Calculated properties

In the lab, MgSiN2 (Pna21) shows a smallest direct gap of 6.35 eV (film, optical transmittance). Within GW (G0W0@PBE), MgSiN2 (magnesium silicon nitride) in P3m1 is found to have a calculated Eg^dir of 2.812 eV.
SnCO4 in Cc was studied in SevenNet-l3i5 (machine-learned potential), where its Hill-averaged shear modulus GH equals 17.35 GPa, its polycrystalline Young's modulus (Hill) equals 45.56 GPa, its Poisson's ratio from the Hill-averaged bulk and shear moduli equals 0.313, its longitudinal wave velocity of the polycrystalline aggregate equals 3.887 km/s, its polycrystalline shear wave velocity equals 2.028 km/s and its θD from the mean sound velocity equals 289.0 K.
Rb2MnSe2 in Ibam (sheared by +5.4% between the [010] and [100] axes) was studied in PBEsol+U, where its net spin moment equals 1.00 μ_B/atom.
Within PBEsol, Zr3Mn in P4/mmm (remark: doubtful: it includes the strain energy of another functional's geometry) is found to have a formation energy per atom of 0.01 eV atom⁻¹.
Within PBEsol, InZn4As3 in P4/mmm is found to have a single-crystal elastic constant C33 of 72.00 GPa, a single-crystal elastic constant C44 of 7.33 GPa, a Poisson's ratio from the Hill-averaged bulk and shear moduli of 0.363, a longitudinal wave velocity of the polycrystalline aggregate of 3.129 km/s, a polycrystalline shear wave velocity of 1.451 km/s and a θD from the mean sound velocity of 178.5 K.
Within PBE, Cs4BiNbBr12 in R-3m (constrained to the Cs4BiNbI12 lattice) (remark: doubtful) is found to have a conduction-band effective mass of 6.29 mₑ.
Within PBEsol, Li2TaVO6 in R3 (on the lattice of Li2TaNbO6) is found to have an average distance from each atom to its closest neighbor of 1.864 Å and a mean V-site bond distance (CN = 6) of 1.928 Å.
Within PET-OMat-S (machine-learned potential), Cs3NbAl2Ge3 in P-62m is found to have a K0 of 27 GPa.
TaCuBr2F in Pmmm was studied in rSCAN (remark: doubtful: it includes the strain energy of another functional's geometry), where its formation energy per atom equals -0.73 eV atom⁻¹.
MgCdSn2O6 in R3 (at 10 GPa) was studied in HSE06@PBE, where its calculated Eg^dir equals 3.759 eV.
Within r2SCAN, Sn2GeAl5 in P3m1 is found to have a volume of 22.6 Å^3/atom.
Experimentally, Se (hexagonal selenium, P3121) at ambient pressure has a band gap of 1.8 eV (quoted experimental value). trigonal selenium in P3_221 (at p = 0.5 GPa) was studied in PBE+D3(BJ), where its calculated band-gap energy equals 0.39 eV.